First-principles data

When MnGeO3 (Pbca) is measured, the volume is 12.20 Å³/atom (diffraction). When MnGeO3 in Pbca is calculated with optB88-vdW, the cell volume per atom is 12 Å³/atom.

Experiment gives NaYbS2 (R-3m) a volume of 22.07 Å³/atom (diffraction). When NaYbS2 in R-3m is calculated with PBEsol, the cell volume per atom is 22 Å³/atom.

Measurements on GeO2 (P3121) find a volume of 13.53 Å³/atom (diffraction). When hexagonal germanium dioxide is calculated with MS2, the cell volume per atom is 14 Å³/atom.

When Ca2Ta2O7 (Fd-3m) is measured, the volume is 12.67 Å³/atom (diffraction). When 7M-calcium pyrotantalate is calculated with HSEsol, the cell volume per atom is 13 Å³/atom.

We ran BLYP on orthorhombic AgVO2(IO3)2 in Pccn (remark: it relaxed far from the starting structure) and found that its cell volume per atom is 17 Å³/atom.

Measurements on Nd3Te4 (I-43d) find a volume of 29.95 Å³/atom (diffraction). When Th3P4-type Nd3Te4 is calculated with r²SCAN, the cell volume per atom is 31 Å³/atom.

In the lab, SmBiW2O9 (Pnma) shows a volume of 14.09 Å³/atom (293 K, diffraction). When SmBiW2O9 in Pnma is calculated with SCAN, the cell volume per atom is 14 Å³/atom.

When InGaO3 (P63/mmc) is measured, the volume is 11.42 Å³/atom (diffraction). We ran B3LYP on InGaO3 II and found that its cell volume per atom is 12 Å³/atom.

We ran RPBE on 1T-zirconium disulfide in P-3m1 (remark: it relaxed far from the starting structure) and found that its cell volume per atom is 31 Å³/atom.

In the lab, RhGa3 (Cmc21) shows a volume of 15.56 Å³/atom (diffraction). When tetragonal RhGa3 in P42/mnm is calculated with OFR2, the cell volume per atom is 17 Å³/atom.

Experimentally, K2O2 (Cmce) has a volume of 19.10 Å³/atom (diffraction). We ran r²SCAN on orthorhombic K2O2 (potassium peroxide) in Cmce and found that its cell volume per atom is 19 Å³/atom.

As measured, Zr5Si3 (P63/mcm) has a volume of 18.71 Å³/atom (diffraction). We ran vdW-DF3-opt2 on Mn5Si3-type Zr5Si3 in P63/mcm and found that its cell volume per atom is 19 Å³/atom.

Experiment gives Li2WO3(TeO3) (P21/c) a volume of 12.21 Å³/atom (293 K, diffraction). When monoclinic Li2WO3(TeO3) in P21/c is calculated with PBEsol, the cell volume per atom is 12 Å³/atom.

Experimentally, FeNi3 (Pm-3m) has a volume of 11.14 Å³/atom (diffraction). We ran rVV10 on L12 FeNi3 and found that its cell volume per atom is 11 Å³/atom.

When α-lithium iridate in C2/m is calculated with optB86b-vdW, the cell volume per atom is 9 Å³/atom.

Experimentally, Tm (P63/mmc) has a volume of 30.27 Å³/atom (diffraction). When hcp Tm in P63/mmc is calculated with PBEsol, the cell volume per atom is 29 Å³/atom.

When Ba2TiO4 (P21/c) is measured, the volume is 17.65 Å³/atom (diffraction). We ran r²SCAN on monoclinic Ba2TiO4 (barium orthotitanate) in P21/c and found that its cell volume per atom is 18 Å³/atom.

When WTe2 in Pmn21 is calculated with LAK, the cell volume per atom is 29 Å³/atom.

In the lab, Bi12TiO20 (I23) shows a volume of 16.09 Å³/atom (293 K, diffraction). When Bi12TiO20 in I23 is calculated with optB86b-vdW, the cell volume per atom is 16 Å³/atom.

In experiments on BaGa2Si2O8 (C2/c), the volume is 14.66 Å³/atom (diffraction). We ran r2SCAN0 on monoclinic BaGa2Si2O8 in C2/c and found that its cell volume per atom is 15 Å³/atom.

Measurements on Tl3CuNb2Se12 (P21/c) find a volume of 26.09 Å³/atom (175 K, diffraction). We ran HSE06+D3 on monoclinic Tl3CuNb2Se12 in P21/c (remark: D3 may have made this false) and found that its cell volume per atom is 26 Å³/atom.

In the lab, Hf5Sn3 (P63/mcm) shows a volume of 21.79 Å³/atom (diffraction). When Hf5Sn3 in P63/mcm is calculated with PBEsol, the cell volume per atom is 21 Å³/atom.

Experimentally, LiCl (Fm-3m) has a volume of 17.00 Å³/atom (diffraction). We ran optB86b-vdW on rock salt lithium chloride in Fm-3m and found that its cell volume per atom is 17 Å³/atom.

In experiments on Sb5O7I (P21/c), the volume is 19.20 Å³/atom (diffraction). When monoclinic Sb5O7I in P21/c is calculated with PBE+D3, the cell volume per atom is 19 Å³/atom.